BaZnOS (Cmcm, No. 63), +2.4% biaxial strain in the (100) plane | GGA-PBEsol | lattice constant a: 3.866 Å | lattice constant b: 13.09 Å | lattice constant c: 6.208 Å | density: 5.303 g/cm³ | mean distance to the nearest neighbour: 2.290 Å | shortest distance from S to its first shell of neighbours: 2.306 Å [measured: BaZnOS (Cmcm): a = 3.962, b = 12.854, c = 6.117 Å (240 K, diffraction, on the paper's own axes)]
Sn2HfRuO6 (P4/mmm, No. 123) | RPBE | formation energy: -1.5 eV/atom
CoCu (P-6m2, No. 187), -1% uniaxial strain along [11-20] | GGA-PBEsol | density of states within about 0.2 eV of the Fermi level: 1.030 states/eV per atom | mean Fermi velocity: 3.101 10⁵ m/s | spin polarisation near the Fermi level: -65.56 % | largest spin moment on one atom: 1.564 μB | energy relative to the unstrained cell: 1.008 meV/atom | uniaxial stress, positive in tension: -2.624 GPa
HgGaSe2 (I-42m) | HSE06@PBE | calculated smallest direct gap: 1.169 eV
ordered BaZr0.5Ti0.5O3 (Fm-3m, No. 225) | r²SCAN (remark: doubtful: it includes the strain energy of another functional's geometry) | energy relative to the P4mm structure: -1.97 meV/atom
tetrataenite (NiFe), -1% biaxial strain in the (001) plane | GGA-PBE | volume: 11 Å³/atom [measured: unstrained NiFe (P4/mmm): volume = 11.49 Å³/atom (diffraction)]
BaSnTi2O7 (Imma, No. 74) | SevenNet-0 (machine-learned potential) (remark: without LO-TO splitting) | highest zone-center phonon: 979 cm-1
CoNi2Cu (P2/m, No. 10), -1.2% biaxial strain in the (010) plane | EAM (force field) | energy relative to the unstrained cell: 3.349 meV/atom | mean in-plane stress, positive in tension: -4.064 GPa
ordered AlTe0.5Se0.25S0.25 (P3m1, No. 156) | DFT-LDA | volume: 26 Å³/atom
B2NAs (Amm2) | rVV10 | volume: 14 Å³/atom
alpha-Zr (P63/mmc) | MEAM (force field) | volume: 23 Å³/atom [measured: volume = 23.28 Å³/atom (diffraction)]
LiPSe2 (Cc, No. 9) | GGA-PBE | lowest optical phonon at the zone centre (negative if imaginary): 60.09 cm⁻¹
ordered W0.5Mo0.5N (P-3m1, No. 164) | SCAN | density of states within about 0.4 eV of the Fermi level: 0.334 states/eV per atom
Y3Sc4InN8 (Pm, No. 6), at 3 GPa | HSE | calculated band gap: 1.5 eV
cubic perovskite BaTiO3, started as Pm-3m | r²SCAN | volume: 13 Å³/atom [measured: volume = 12.86 Å³/atom (diffraction)]
TaSe2, sheet, +1.5% uniaxial strain along a shortest lattice vector | WC | density of states within about 0.2 eV of the Fermi level: 0.788 states/eV per atom
PdPtBiI (P3m1, No. 156) | r²SCAN | volume: 24 Å³/atom
CoAl3 (P4/mmm, No. 123) | GGA-PBE | lowest optical phonon at the zone centre (negative if imaginary): 89.97 cm⁻¹
ordered Cd0.4Zn0.6S0.6Se0.4 (R3m, No. 160), +1.6% biaxial strain in the (0001) plane | SevenNet-0 (machine-learned potential) | volume: 24 Å³/atom
YGe2InTe5 (P3m1, No. 156) | rev-vdW-DF2 | volume: 30 Å³/atom
Mg2SSe (P4/mmm), +0.75% uniaxial strain along [110] | MACE-MPA-0 (machine-learned potential) | energy relative to the unstrained cell: 0.349 meV/atom | uniaxial stress, positive in tension: 0.761 GPa
CrSb (P63/mmc, No. 194), started as wurtzite | GGA-PBE | formation energy: 0.4 eV/atom
LaAlSe3 (I-4m2, No. 119) | GGA-PBE (remark: doubtful: the gap is so narrow that the bands may be inverted) | hole mass (harmonic mean over directions): 2.728 m_e
ordered AlAs0.5Sb0.5 (F-43m, No. 216) | GGA-PBEsol | hole mass (harmonic mean over directions): 0.185 m_e | shear modulus (Hill average): 32.92 GPa | Young's modulus (Hill average): 83.67 GPa | highest zone-centre vibration of the computed cell: 361.7 cm⁻¹ | energy relative to the P-4m2 order: 6.870 meV/atom
ordered FeS0.5Se0.5 (P4mm, No. 99) | HSE03 (remark: doubtful) | calculated band gap: 0.0 eV
TaCu (P-6m2, No. 187) | DFT-LDA | lowest optical phonon at the zone centre (negative if imaginary): 116.2 cm⁻¹
Ta3Nb4Ru7 (P4mm) | PET-OMat-S (machine-learned potential) | formation energy: -0.2 eV/atom
FeSi-type CoSi | RPBE (remark: without LO-TO splitting) | highest zone-center phonon: 420 cm-1 [measured: highest zone-centre phonon = 420 cm⁻¹ (single crystal, infrared reflectivity)]
GeSi2N4 (R3m, No. 160), at 8 GPa | GGA-PBEsol | volume: 9 Å³/atom
InGa2Al2P5 (R3m), -1.5% biaxial strain in the (11-20) plane | GGA-PBEsol | volume: 21 Å³/atom
GaBNP (P3m1, No. 156) | PET-MAD-S 1.6 (machine-learned potential) (remark: doubtful: it includes the strain energy of another functional's geometry) | formation energy: -0.3 eV/atom
Y2HfGeO7 (Cm, No. 8), at 7.5 GPa | r²SCANh | calculated band gap: 3.8 eV